Simulation summary

- SrFe<sub>2</sub>O<sub>4</sub> (space group P2<sub>1</sub>, No. 4): DFT (r2SCAN) cell volume per atom 15 A^3/atom [experiment: SrFe2O4 (P21/c): volume = 14.32 Å³/atom (diffraction)]